With r2SCAN+rVV10, we obtain for Cs2PdBr5 in P4/mmm a volume of 36.2 Å³/atom.

With HSE, we obtain for Na2Si2O5 in C2 a volume of 14.3 Å³/atom. Experiment gives Na2Si2O5 (P21/c) a volume of 13.09 Å³/atom (diffraction).

With HSEsol, we obtain for Be3P2 in P42/nmc a volume of 12.9 Å³/atom.

With r2SCAN+rVV10, we obtain for GeC3F in P-3m1 a volume of 15.1 Å³/atom.

With r²SCAN, we obtain for KLaTc2O6 in Cmmm a volume of 12.4 Å³/atom.

With GGA-PBE, we obtain for CrP4 in C2/c a volume of 15.0 Å³/atom.

Calculations on Rb3GdCl6 in P21/c with r2SCAN+rVV10 yield a volume of 33.4 Å³/atom.

With r²SCAN, we obtain for RhIrTe4 in Pmn21 a volume of 24.4 Å³/atom.

Calculations on Mg2C in Fm-3m with r2SCAN+rVV10 yield a volume of 13.2 Å³/atom.

With GGA-PBE, we obtain for Mg2FeH6 in Fm-3m a volume of 7.3 Å³/atom. When it is measured, the volume is 7.38 Å³/atom (diffraction).

With r²SCAN, we obtain for LiAl(PO4)(OH) in P-1 a volume of 8.9 Å³/atom. Measurements on it find a volume of 8.90 Å³/atom (diffraction).

With r2SCAN+rVV10, we obtain for Cr2RhVS6 in R-3 a volume of 17.0 Å³/atom.